First-principles data

TaNb3O8F4 in Pmm2 by r2SCAN meta-GGA -> volume 15 Å³/atom
CoNi4Al5 in P3m1, biaxially strained by -3.6% in the (0001) plane by EAM (force field) (remark: doubtful: it relaxed to a cell whose proportions differ from the given one's by over 8%) -> volume 13 Å³/atom
Ba2SnTiO6 in P4/mmm, initialized in the P4/mmm phase by SCAN -> volume 13 Å³/atom
HfIrGa5 in P4/mmm by GGA-PBEsol -> volume 17 Å³/atom
Cu2STe in R3m, under 3 GPa pressure by MACE-MPA-0 (machine-learned potential) -> volume 20 Å³/atom
SnMg7S6Se2 in P3m1 by HSE06 hybrid DFT -> volume 25 Å³/atom
S in I4/mmm by optPBE-vdW -> volume 24 Å³/atom [lab value: S (Fddd): volume 25.76 Å³/atom (298 K, diffraction)]
TiNb3C3 in R3m by PET-MAD-S 1.6 (machine-learned potential) -> volume 12 Å³/atom
HgCdTe2 in R3m by PET-OMat-S (machine-learned potential) -> volume 37 Å³/atom
Mo2TiS6 in P-31m by DFT-LDA -> volume 17 Å³/atom
C6H8B2O4 in P-1 by rVV10 -> volume 9 Å³/atom [lab value: volume 9.30 Å³/atom (293 K, diffraction)]
RuIrNi3Al5 in P4mm by PET-OMat-S (machine-learned potential) -> volume 13 Å³/atom
U3Si in I4/mcm, +2.4% biaxial strain in the (100) plane by HSE06 hybrid DFT -> volume 19 Å³/atom [lab value: unstrained U3Si (I4/mcm): volume 19.77 Å³/atom (diffraction)]
NaCP in Cm, under 0.5 GPa pressure by r2SCAN meta-GGA -> volume 22 Å³/atom
Zr6SnBi2 in P-62m by PET-OMat-S (machine-learned potential) -> volume 24 Å³/atom
ScTiCu2Si2 in P21/m by r2SCAN meta-GGA -> volume 15 Å³/atom
Ga4NP2As in P3m1, ordered, space group P3m1, 40% unlike pairs by GFN1-xTB (tight binding) -> volume 21 Å³/atom
W4V3 in R-3m by GGA-PBEsol -> volume 15 Å³/atom
ScTaS4 in P2/m, biaxially strained by +2.4% in the (100) plane by DFT-LDA -> volume 20 Å³/atom
Ta3Pt3Cu4 in P3m1 by EAM (force field) -> volume 14 Å³/atom
InGa3Sb3As in R3m by PET-OMAD-S (machine-learned potential) -> volume 28 Å³/atom
Sc2TiO in P63/mmc, biaxially strained by -1% in the (0001) plane by r2SCAN meta-GGA -> volume 16 Å³/atom
Hg3ZnTe4 in Amm2 by SOGGA11 -> volume 37 Å³/atom
Co7Ag in P-6m2, uniaxial strain ε = +2.4% along [11-20] by GGA-PBEsol -> volume 11 Å³/atom
Be3Zn3Se4Te2 in P3m1 by GGA-PBEsol -> volume 21 Å³/atom
TaWIr6 in P-6m2, biaxially strained by +1% in the (0001) plane by r2SCAN meta-GGA -> volume 15 Å³/atom
WPtTe4 in P2/m by rev-vdW-DF2 -> volume 26 Å³/atom
chalcopyrite CdSnP2 in I-42d, biaxially strained by +2% in the (100) plane by r2SCAN meta-GGA -> volume 26 Å³/atom
NaCu2SbS4 in I-42m by r2SCAN meta-GGA -> volume 22 Å³/atom
Sr2LuFeO6 in Fm-3m by MACE-MPA-0 (machine-learned potential) (remark: not the ground state) -> volume 13 Å³/atom
Zr2TaCu3 in P4/mmm by HSEsol -> volume 16 Å³/atom
Zr2SnS6 in P-3m1 by r²SCAN+rVV10 -> volume 23 Å³/atom